DFT-PBEsol predicts that eta-AuSn₄ (Ccce, No. 68) (+1.6% [001] uniaxial strain) has a volume of 25 Å³/atom. Measurements on unstrained AuSn4 (Aea2) find a volume of 24.84 Å³/atom (diffraction).
rVV10 gives HfPt2S2Se4 (Cm) a volume of 23 Å³/atom.
MEAM (force field) predicts that MoPt2-type VNi₂ (+1% [001] uniaxial strain) (remark: doubtful: it relaxed to a cell whose proportions differ from the given one's by over 8%) has a volume of 12 Å³/atom. In experiments on unstrained VNi2 (Immm), the volume is 11.57 Å³/atom (diffraction).
DFT-PBEsol predicts that Li₃SbSe₂S₂ (Fmm2, No. 42) has a volume of 23 Å³/atom.
r2SCAN+rVV10 gives SiP (P-3m1, No. 164) (-1% biaxial strain parallel to (0001)) a volume of 20 Å³/atom. In the lab, unstrained SiP (Cmc21) shows a volume of 20.64 Å³/atom (293 K, diffraction).
DFT-r2SCAN predicts that Au₆Sb₃Te₂Se (Cm, No. 8) has a volume of 23 Å³/atom.
DFT-PBEsol predicts that BiSb3O6 (Pc) has a volume of 17 Å³/atom.
DFT-HSE06 gives PtAg3 (Pm-3m) (at 2 GPa) a volume of 17 Å³/atom.
PET-OMat-S (machine-learned potential) predicts that KSbTe₂ (R-3m, No. 166) has a volume of 37 Å³/atom.
DFT-r2SCAN gives BaAu2P4 (I4/mmm) a volume of 22 Å³/atom. Measurements on BaAu2P4 (Fddd) find a volume of 22.54 Å³/atom (293 K, diffraction).
r2SCAN+D3(BJ) predicts that In2Si2O7 (P21/c) has a volume of 12 Å³/atom. Experimentally, In2Si2O7 (C2/m) has a volume of 11.89 Å³/atom (300 K, diffraction).
DFT-r2SCAN predicts that NaMg₂AlSe₄ (I-42m, No. 121) has a volume of 26 Å³/atom.
DFT (LDA) predicts that Ti4SnGeAs2Te4 (I-42m) (at 3 GPa) has a volume of 19 Å³/atom.
DFT-PBEsol predicts that SrCaRuH₆ (F-43m, No. 216) has a volume of 11 Å³/atom.
HISS gives Ge5Sn3 (R3m) a volume of 27 Å³/atom.
rSCAN gives hexagonal-diamond Ge (P6₃/mmc, No. 194) (-1.2% biaxial strain parallel to (11-20)) a volume of 23 Å³/atom. Experimentally, unstrained Ge (Fd-3m) has a volume of 22.64 Å³/atom (298 K, diffraction).